Computed values

Compound, Space group, Functional, Remark, Result, experimental value
L21 TiCo2Ge(211) slab, -, r2SCAN, -, γ_surf 2.5 J/m^2, -
epsilon-Ag2V4O11, C2/m, HSE06, -, calculated bandgap 1.8 eV, "Ag2V4O11 (C2/m): band gap 2.0 eV (nanostructure, diffuse reflectance)"
Cu4SrP3, "P4/mmm, #123", r2SCAN, -, ρ_calc 5.88 g/cm3; decomposition energy ΔE_d (compound minus competing phases) 9 meV atom⁻¹; E_coh 3.90 eV/atom; D(E_F) 0.28 per eV per atom, -
VCaSi2O6, "C2/c, #15", Boltzmann equation in r²SCAN+U+rVV10, without scattering by spins, "κ_lat along the lowest-conductivity axis (T = 300 K, BTE, r²SCAN+U) 6.96 W/m-K; lattice thermal conductivity anisotropy κ_max/κ_min at 300 K (r2SCAN+U, BTE) 1.67; r2SCAN+U BTE lattice thermal conductivity κ_lat at 300 K, averaged over x, y and z 8.88 W/m-K; r²SCAN+rVV10+U κ_l,avg at T = 300 K and grain size d = 20 nm 4.28 W/m-K", -
MgZn4O5, Cmc21, r²SCANh, -, calculated smallest direct gap 2.65 eV; ρ_calc 5.17 g/cm3; decomposition energy ΔE_d (compound minus competing phases) 21 meV atom⁻¹, "Zn0.8Mg0.2O (alloy, Fm-3m): smallest direct gap 4.73 eV (film, abstract says band gap)"
HgLa4Te3, "Cmmm, #65", r²SCAN+rVV10, -, volume 34 Å³/atom, -
chromium vanadate-III, -, Boltzmann equation in r²SCAN+U, -, "proportion of κ_lat due to intermode phonon tunnelling at 300 K (Boltzmann transport, r²SCAN+U) 0.83 %; mean fractional linewidth ⟨Γ/ω⟩ at T = 300 K from the r2SCAN+U phonon Boltzmann equation 0.65 %", -
Rh6ScSiP3, "P-6, #174", "phonons alone in r²SCAN, at 300 K", -, "electronic mean free path ℓ at T = 300 K from r²SCAN, with any spin–orbit coupling correction included 1.7 nm; ρ_ph(300 K) from r2SCAN with any SOC correction 163.77 μΩ cm", -